{"formula": "Y₃NS", "sg": "C2/m", "xc": "DFT (PBEsol)", "V/N [A^3/atom]": 21}
{"formula": "NH₄ZnF₃", "sg": "P4̄m2", "xc": "r2SCAN+rVV10", "compression modulus [GPa]": 87}
{"formula": "barium palladium oxide (Ba₃PdO₄)", "sg": "I4/mmm", "xc": "hybrid DFT (HSE06)", "theoretical band-gap energy [eV]": 3.7}
{"formula": "Co-Be-Al compound Co₄Be₁₇Al₃", "sg": "I4̄2m", "case": "spin-orbit: if heavy", "xc": "phonons alone in r2SCAN, at 300 K", "resistivity due to electron-phonon scattering at 300 K [μΩ-cm]": 20.71, "electron λ_mfp (300 K, r2SCAN, any SOC correction applied) [nm]": 13.4}
{"formula": "MgTi3N4", "sg": "R-3m", "xc": "DFT (r2SCAN)", "compression modulus [GPa]": 252}
{"formula": "magnesium mercury cadmium telluride (MgHg₂CdTe₄)", "sg": "I4̄2m", "xc": "r2SCAN+rVV10", "r2SCAN phonon thermal conductivity in the a direction at 300 K from Boltzmann transport theory [W m⁻¹ K⁻¹]": 0.74, "BTE-calculated b-direction phonon thermal conductivity κ_ph at 300 K in r2SCAN [W m⁻¹ K⁻¹]": 0.74, "c-axis phonon thermal conductivity κ_ph at T = 300 K (Boltzmann transport equation, r²SCAN meta-GGA) [W m⁻¹ K⁻¹]": 0.52, "thermal-conductivity-weighted median phonon mean free path at 300 K from r2SCAN BTE calculations [nm]": 9.4, "isotopically pure average lattice thermal conductivity at 300 K (r2SCAN, BTE) [W m⁻¹ K⁻¹]": 0.67, "r2SCAN BTE 4ph share of heat-carrying phonon scattering at T = 300 K [%]": 38.3}
{"formula": "ZnAl2S4", "sg": "I-4", "xc": "r2SCAN, at 300 K with vibrations", "mean atomic volume at T = 300 K (r²SCAN, lattice vibrations included) [A^3/atom]": 21.05, "lab value": "ZnAl2S4 (Fd-3m): volume = 17.88 Å³/atom (diffraction)"}
{"formula": "In-Pb-Bi compound InPb₃Bi", "sg": "Cm", "xc": "anisotropic Eliashberg theory in PBEsol, with spin-orbit coupling", "superconducting transition temperature from anisotropic Eliashberg theory including spin-orbit coupling [K]": 6.8}
{"formula": "In3S4", "sg": "Fd-3m", "xc": "DFT (r2SCAN)", "compression modulus [GPa]": 61}
{"formula": "Pt₃SeS₂", "sg": "C2/c", "case": "temperature: 300", "xc": "DFT (r2SCAN)", "κ_L along the highest-κ direction at 300 K (r2SCAN, BTE) [W m⁻¹ K⁻¹]": 40.59, "isotopically pure average lattice thermal conductivity at 300 K (r2SCAN, BTE) [W m⁻¹ K⁻¹]": 39.91, "r2SCAN BTE 4ph share of heat-carrying phonon scattering at T = 300 K [%]": 9.2, "thermal-conductivity-weighted median phonon mean free path at 300 K from r2SCAN BTE calculations [nm]": 176.5, "r2SCAN phonon thermal conductivity in the a direction at 300 K from Boltzmann transport theory [W m⁻¹ K⁻¹]": 38.25, "BTE-calculated b-direction phonon thermal conductivity κ_ph at 300 K in r2SCAN [W m⁻¹ K⁻¹]": 38.75}
{"formula": "dysprosium cobaltite", "sg": "Pnma", "case": "(121) surface plane, spin-unpolarized", "xc": "r2SCAN+U", "remark": "4f levels left out", "E_vac − E_VBM [eV]": 6.2}
{"formula": "HgS", "sg": "Pnma", "case": "(120) surface", "xc": "r2SCAN+D4", "surface energy γ [J/m2]": 0.3}